When orthorhombic potassium thioantimonate is calculated with r2SCAN+D3, the volume is 28.3 Å³/atom. Measurements on it find a volume of 29.12 Å³/atom (diffraction). We ran r2SCAN+D3 on tetragonal terbium phosphate and found that its volume is 12.0 Å³/atom. Measurements on it find a volume of 12.13 Å³/atom (diffraction). When rock-salt silver fluoride in Fm-3m, cubic is calculated with BLYP, the volume is 16.6 Å³/atom. When it is measured, the volume is 14.89 Å³/atom (diffraction). We ran MS2 on zinc-blende ZnTe and found that its volume is 27.9 Å³/atom. In the lab, it shows a volume of 28.08 Å³/atom (diffraction). We ran BLYP on rock-salt niobium carbide and found that its volume is 11.7 Å³/atom. In the lab, it shows a volume of 11.16 Å³/atom (diffraction). We ran LDA on L12 Pd3Sn and found that its volume is 15.3 Å³/atom. In experiments on Pd3Sn (Pm-3m), the volume is 15.61 Å³/atom (diffraction). When indium(I) iodide in Cmcm, orthorhombic is calculated with r²SCAN, the volume is 37.8 Å³/atom. When InI (Cmcm) is measured, the volume is 37.35 Å³/atom (diffraction). We ran r²SCAN on C15 PrPt2 and found that its volume is 19.7 Å³/atom. When it is measured, the volume is 19.09 Å³/atom (diffraction).